First-principles data

vdW-DF-cx predicts that tetragonal Ir2 Ni1 Pt1 in I-4m2, tetragonal has a mean atomic volume of 13.6 Å^3/atom. HSE06 hybrid DFT predicts that K3NaO2 in P-4m2 has a mean atomic volume of 20.2 Å^3/atom. rMS-RPBEl predicts that orthorhombic Pd1 Ta1 in Pmma, orthorhombic has a mean atomic volume of 16.0 Å^3/atom. DFT (PBEsol) predicts that orthorhombic Ir1 Rh5 W2 in Amm2, orthorhombic has a mean atomic volume of 13.9 Å^3/atom. Experiment gives GeCl4 (P21/c) a volume of 29.76 Å³/atom (193 K, diffraction). HSE06+D3 gives GeCl4 in I-42m a mean atomic volume of 32.7 Å^3/atom. HSE06+D3(BJ) predicts that trigonal Ga1 Ge1 Sb1 Se1 in P3m1, trigonal has a mean atomic volume of 26.0 Å^3/atom. PET-OMat-S (machine-learned potential) gives hexagonal Ag1 Al2 Au1 O4 in P-6m2, hexagonal (+2% uniaxial strain along [0001]) a mean atomic volume of 11.5 Å^3/atom. Experimentally, GaNbO4 (C2) has a volume of 12.59 Å³/atom (diffraction). r2SCAN+D3(BJ)-ATM gives orthorhombic gallium orthoniobate (GaNbO4) in Pnc2, orthorhombic a mean atomic volume of 10.6 Å^3/atom. MS2 predicts that Ga2Al2N3Sb in P3m1 (at 5 GPa) has a mean atomic volume of 13.7 Å^3/atom. r2SCAN meta-GGA gives Ru4GeSi in P4/mmm a mean atomic volume of 15.1 Å^3/atom. BLYP gives tetragonal Ba1 Sr2 Zn1 in P4/mmm, tetragonal a mean atomic volume of 45.8 Å^3/atom. mBEEF gives tetragonal Pd2 Pt1 Sc1 in P4/mmm, tetragonal (at 15 GPa) a mean atomic volume of 14.4 Å^3/atom. PET-OMat-S (machine-learned potential) predicts that monoclinic Co2 Ni8 Pd1 Pt1 in C2/m, monoclinic has a mean atomic volume of 11.6 Å^3/atom. r2SCAN+rVV10+SOC predicts that orthorhombic Nb1 W3 in Pmm2, orthorhombic has a mean atomic volume of 16.5 Å^3/atom. r2SCAN+rVV10 predicts that Au2SiS3 in Cc has a mean atomic volume of 20.9 Å^3/atom. LAK gives Ti3W2 in R-3m a mean atomic volume of 17.0 Å^3/atom. r2SCAN meta-GGA gives rhombohedral Cl6 Mo1 Na1 in R-3, rhombohedral (+2% uniaxial strain along [0001]) a mean atomic volume of 25.7 Å^3/atom. HSE12 predicts that orthorhombic Au2 In1 in Cmcm, orthorhombic has a mean atomic volume of 19.5 Å^3/atom. r2SCAN meta-GGA predicts that rhombohedral Ge5 Si1 Sn4 in R3m, rhombohedral has a mean atomic volume of 27.3 Å^3/atom. optB86b-vdW predicts that hexagonal Ag1 Sb2 Ti6 in P-62m, hexagonal has a mean atomic volume of 18.2 Å^3/atom. PET-OMAD-S (machine-learned potential) gives cubic In1 Mg1 Rh2 in Fm-3m, cubic a mean atomic volume of 15.4 Å^3/atom. HISS predicts that CaSc2ZrO6 in R-3 has a mean atomic volume of 13.3 Å^3/atom. DFT (PBEsol) gives monoclinic Al1 In3 N4 in Pm, monoclinic a mean atomic volume of 14.1 Å^3/atom. MS2 gives rhombohedral Ge4 Pb1 in R3m, rhombohedral a mean atomic volume of 26.3 Å^3/atom. DFT (PBEsol) gives tetragonal Ba1 La3 Pd1 in I4mm, tetragonal a mean atomic volume of 37.1 Å^3/atom. HSE06 hybrid DFT gives LiAgHgSiSe3Te in P1 a mean atomic volume of 26.4 Å^3/atom. r2SCAN+SOC predicts that MgRhCuGa in F-43m has a mean atomic volume of 13.9 Å^3/atom. r2SCAN meta-GGA predicts that monoclinic Au1 Br2 I2 K5 in Cm, monoclinic has a mean atomic volume of 39.7 Å^3/atom. Experimentally, La4 O4 Se3 (Amm2) has a volume of 21.19 Å³/atom (diffraction). HSE06 hybrid DFT gives orthorhombic La4 O4 Se3 in Amm2, orthorhombic a mean atomic volume of 21.0 Å^3/atom. r2SCAN meta-GGA gives tetragonal C1 Hf1 In1 Ti2 in P4/mmm, tetragonal a mean atomic volume of 16.2 Å^3/atom. HSE06 hybrid DFT gives monoclinic La1 Na2 S3 Sc1 Se1 in Pm, monoclinic a mean atomic volume of 23.7 Å^3/atom. r2SCAN meta-GGA gives tetragonal Cs1 K1 Se1 in P42/mmc, tetragonal a mean atomic volume of 44.7 Å^3/atom.